Crystal, Space group, Case, Theory, Result, experiment
SrSc2NbO6, R32, at 3 GPa, DFT-PBEsol, lattice constant a 5.600 Å; lattice constant c 13.49 Å; density 4.981 g/cm³; mean distance to the nearest neighbour 1.996 Å; shortest distance from Sc to its first shell of neighbours 1.980 Å; longest distance from Sc to its first shell of neighbours 2.195 Å, -
L12 Pd₃Ti, -, -, DFT-PBE, density 10.10 g/cm³; mean distance to the nearest neighbour 2.774 Å; lattice constant a 3.923 Å; mean distance from the Pd site to its 12 nearest neighbours 2.774 Å, a = 3.82 Å (diffraction)
TiC, F-43m, on the lattice of SnC, DFT-PBEsol, shear modulus (Hill average) 41.23 GPa; Young's modulus (Hill average) 102.4 GPa; elastic constant C11 112.5 GPa; elastic constant C12 42.68 GPa; elastic constant C44 46.09 GPa, "unstrained TiC (Fm-3m): shear modulus = 184 GPa; unstrained TiC (cubic, Fm-3m): Young's modulus = 460 GPa"
monoclinic BiBaO₃, C2/m, -, MACE-MPA-0 (machine-learned potential), volume 17.2 Å³ per atom, volume = 16.42 Å³/atom (diffraction)
orthorhombic intermetallic Cd₃Cu₅, Pmm2, using the Cd₃Zn₅ cell parameters, DFT-PBEsol, density of states within about 0.2 eV of the Fermi level 0.345 states/eV per atom, -
trigonal scandium aluminum nitride (ScAlN₂), P3m1, -, DFT-PBEsol, elastic constant C33 200.2 GPa; elastic constant C44 66.89 GPa; Poisson's ratio (Hill average) 0.329; longitudinal speed of sound in a polycrystal 8.613 km/s; transverse speed of sound in a polycrystal 4.346 km/s; elastic Debye temperature 629.5 K, -
monoclinic intermetallic ZrMnFe, Cm, -, DFT-PBE, magnetic moment 0.00 μB per atom, -
tetragonal scandium barium bismuth oxide (ScBa₂BiO₆), P4/mmm, P4/mmm atomic arrangement with 67% mixed pairs, MACE-MPA-0 (machine-learned potential), formation energy -2.53 eV per atom, -